When W3MoO12 (P4mm, no. 99) is calculated with PET-OMat-S (machine-learned potential), the average volume per atom is 14 Å³/atom.

When BaAu4Bi2 (R-3m, no. 166) (+1% biaxial strain in the (0001) plane) is calculated with PET-MAD-S 1.6 (machine-learned potential), the average volume per atom is 27 Å³/atom.

We ran PET-OMat-S (machine-learned potential) on Ni5Zn2Al3 (P4/mmm, no. 123) (remark: without LO-TO splitting) and found that its top zone-centre optical mode is 340 cm⁻¹.

We ran PBE+D3(BJ) on Ga6SbPTe4 (C2/m) and found that its average DOS within approximately ±0.4 eV of the Fermi level is 0.360 states/eV per atom.

When ZrO2 (zirconium oxide) (P4_2/nmc, no. 137) (-4.5% biaxial strain in the (100) plane) is calculated with rigid-ion Morse (force field) (remark: doubtful), the E(ε) − E(0) is 89.98 meV atom⁻¹ and the average in-plane stress (tensile positive) is -31.89 GPa.

We ran GFN1-xTB (tight binding) on 2H-WSSe (+2% biaxial strain in the (0001) plane) (remark: doubtful: it relaxed to a cell whose proportions differ from the given one's by over 8%) and found that its E(ε) − E(0) is 9.427 meV atom⁻¹ and its average in-plane stress (tensile positive) is 4.095 GPa.

We ran HSE06 on rutile stannic oxide (P4_2/mnm, no. 136) (+0.75% uniaxial strain along [100]) and found that its calculated VBM–CBM gap is 2.8 eV. Experimentally, unstrained SnO2 (P42/mnm) has a band gap of 3.6 eV (bulk).

We ran r²SCAN+rVV10 on Sn2BiNbO6 (Pmm2, no. 25) and found that its calculated VBM–CBM gap is 1.9 eV.

We ran PBE on δ-molybdenum mononitride (P6_3mc, no. 186) (+2% biaxial strain in the (0001) plane) and found that its E(ε) − E(0) is 13.88 meV atom⁻¹ and its average in-plane stress (tensile positive) is 10.68 GPa.

We ran r²SCAN+rVV10 on W4S2Se3Te3 (P3m1, no. 156) and found that its volumetric mass density is 9.053 g/cm^3, its mean NN distance is 2.559 angstrom, its lattice parameter a is 3.348 angstrom, its c lattice constant is 26.82 angstrom and its ⟨d⟩ from the W site to its 6 NNs is 2.575 angstrom.

We ran PBE on GdPd2P2 (I4/mmm, no. 139) and found that its average volume per atom is 17 Å³/atom.

We ran MACE-MPA-0 (machine-learned potential) on ZrWSi4 (F222, no. 22) and found that its Voigt–Reuss–Hill shear modulus is 107.4 GPa and its E_VRH is 267.5 GPa.

We ran PBEsol on TaNbP2 (Pmma, no. 51) and found that its bulk modulus K is 194 GPa.

We ran PBE on cubic Laves phase NaPt2 (at 2.5 GPa) and found that its average volume per atom is 18 Å³/atom. Measurements on NaPt2 (Fd-3m) at ambient pressure find a volume of 17.45 Å³/atom (diffraction).

We ran PBEsol on Mg4H7F (Amm2) (-1% uniaxial strain along [010]) and found that its maximum first-shell bond length around hydrogen is 1.966 angstrom and its mean ε_trans is 0.101 %.

When Nb3Co (Pm-3n) is calculated with PET-OMat-S (machine-learned potential), the average volume per atom is 16 Å³/atom.

We ran CHGNet 0.3.0 (machine-learned potential) on PtNiSi2 (Pmn2_1, no. 31) (+3% uniaxial strain along [010], other dimensions held) and found that its E(ε) − E(0) is 7.619 meV atom⁻¹ and its uniaxial stress (tension positive) is 5.755 GPa.

We ran AM05 on PdNi3Al4 (P4/mmm, no. 123) (remark: doubtful: it includes the strain energy of another functional's geometry) and found that its formation energy from the elements is -0.7 eV/atom.

We ran GW (G0W0 from PBE) on cubic calcium zirconium oxide (Pm-3m, no. 221) and found that its calculated VBM–CBM gap is 5.0 eV.

We ran PBEsol on TlAsF6 (thallium hexafluoroarsenate) (R-3, no. 148) and found that its hole effective mass (harmonic mean over directions) is 2.622 m0.

We ran PET-OMat-S (machine-learned potential) on Rb4NCl (C2/m) (-2.4% biaxial strain in the (001) plane) (remark: doubtful: it relaxed to a cell whose proportions differ from the given one's by over 8%) and found that its average volume per atom is 51 Å³/atom.

We ran LDA on α-germanium monoselenide and found that its calculated minimum direct energy gap is 0.581 eV. As measured, GeSe (Pnma) has a smallest direct gap of 1.15 eV (single crystal, room-temperature absorption).

We ran PBE on Y3Si6N11 (P4bm, no. 100) (-1% uniaxial strain along [001]) and found that its mean ε_trans is 0.141 %.

When Ba3CaBr8 (Pm-3m, no. 221) is calculated with PBE, the hole effective mass (harmonic mean over directions) is 0.934 m0, the Voigt–Reuss–Hill shear modulus is 6.60 GPa, the E_VRH is 18.25 GPa, the elastic constant C11 is 49.65 GPa and the elastic constant C12 is 14.13 GPa.